First-principles data

orthorhombic CrVO4, under uniaxial strain of -1.5% in the [001] direction | PBE+U | magnetic moment: 0.5 μ_B/atom
Sr2OCl2 (space group Cmmm, orthorhombic), at p = 6 GPa | PBE | calculated bandgap: 3.3 eV
LuCoMnO4 (space group R3m, rhombohedral), -4.5% equibiaxial strain in (0001), other strain components zero | PBE | magnetic moment: 0.9 μ_B/atom
Mg3Zn2O5 (space group R-3m, rhombohedral), at p = 8 GPa | LDA | CBM effective mass: 0.34 m0
ZrN (space group P63/mmc, hexagonal) | LDA | lowest zone-centre optic mode frequency (negative when imaginary): 128.1 cm-1
HfTiO4 (space group Pc, monoclinic), uniaxial [001] strain of +1.5%, laterally clamped | PET-OMat-S (machine-learned potential) | strain energy: 2.728 meV atom⁻¹ | uniaxial stress (+ tensile, − compressive): 5.192 GPa
SnSi3Ge4 (space group I-42m, tetragonal), shear strain of +3.6% between the [001] and [110] directions | GFN1-xTB (tight binding) | strain energy: 4.095 meV atom⁻¹ | shearing stress: 1.510 GPa
Au9HgSn2 (space group C2, monoclinic), (001) in-plane biaxial strain of +3% | WC | mean density of states in a window of roughly ±0.4 eV centred on EF: 0.305 states/eV per atom
cubic perovskite SrRuO3 | r2SCAN (remark: doubtful) | mean density of states in a window of roughly ±0.2 eV centred on EF: 0.236 states/eV per atom | largest on-site spin moment: 1.515 Bohr magnetons [experiment: SrRuO3 (Pnma): ordered moment = 1.4 μB (for Ru, neutron powder diffraction)]
NbCr3O8 (space group Pm, monoclinic) | r2SCAN+rVV10 (remark: doubtful: it includes the strain energy of another functional's geometry) | formation energy from the elements: -2.4 eV/atom
WMoSe4 (space group P-6m2, hexagonal), (0001) in-plane biaxial strain of -1.2% | LDA | strain energy: 4.181 meV atom⁻¹ | mean in-plane stress (negative in compression): -2.950 GPa
LiAlH4 (space group P-43m, cubic), (110) in-plane biaxial strain of -0.75% | HSE06@PBE | calculated minimum direct energy gap: 6.517 eV